With MACE-MPA-0 (machine-learned potential), we obtain for tetragonal Mg3Hg3Zn2O8 (P4mm, #99) a volume of 12 Å³/atom.

When As4S5 (P21/m) at ambient pressure is measured, the volume is 25.16 Å³/atom (diffraction). Calculations on uzonite (As4S5) (external pressure of 1 GPa) with PET-MAD-S 1.6+D3(BJ) (machine-learned potential) yield a volume of 24 Å³/atom.